DFT-PBE run on Heusler CrFe₂Si finished: net magnetic moment = 0.50 μB per atom [measured: saturation moment per atom 0.525 μB (polycrystal, 5 K, SQUID magnetometry)]
DFT-r2SCAN run on niobium molybdenum oxide Nb₃MoO₈ in Cmmm, No. 65 finished: net magnetic moment = 0.22 μB per atom
DFT (LDA) run on MnBi2Te4 in R-3m, +3% biaxial strain in the (0001) plane finished: net magnetic moment = 0.71 μB per atom
DFT-PBEsol run on CrTaO4 in I41md, +3% biaxial strain in the (001) plane, other dimensions held finished: net magnetic moment = 0.50 μB per atom
DFT-PBEsol run on Co-Ni-Cu compound CoNi₂Cu in P4mm, No. 99 finished: net magnetic moment = 0.71 μB per atom
DFT-PBE run on cobalt titanium germanide Co₄Ti₄Ge₇ in I4/mmm, No. 139 finished: net magnetic moment = 0.00 μB per atom
WC run on CoCu2 in P-3m1, at 4 GPa finished: net magnetic moment = 0.48 μB per atom
DFT-PBE run on lithium vanadium hydride LiVH₄ in I4₁md, No. 109 (remark: not the ground state) finished: net magnetic moment = 0.33 μB per atom
DFT-PBE run on Li-Ni-Ga compound LiNiGa₂ in Fm3̄m, No. 225, lattice parameters set to LiPtGa₂ values finished: net magnetic moment = 0.00 μB per atom
SCAN run on Zr₄CrC₂N₃ in I4/mmm, No. 139, lattice parameters set to Zr₄TiC₂N₃ values finished: net magnetic moment = 0.05 μB per atom
PBE+D3(BJ) run on WVO4 in P-6m2 finished: net magnetic moment = 0.10 μB per atom
DFT-PBE run on manganese gallium nitride Mn₃GaN in Pm3̄m, No. 221, [110], [001] shear strain component = +3.6% finished: net magnetic moment = 0.59 μB per atom
DFT-PBE run on Ti₂NTe in Pmm2, No. 25, lattice parameters set to Hf₂NTe values finished: net magnetic moment = 0.18 μB per atom
revTPSS run on WVS₂Se₂ in P3m1, No. 156 finished: net magnetic moment = 0.14 μB per atom
PW91 run on Fe-Pt-Pd compound Fe₂PtPd in Pmmm, No. 47 finished: net magnetic moment = 1.66 μB per atom
PBE+U run on Cd4Fe6O13 in Fmm2 finished: net magnetic moment = 0.00 μB per atom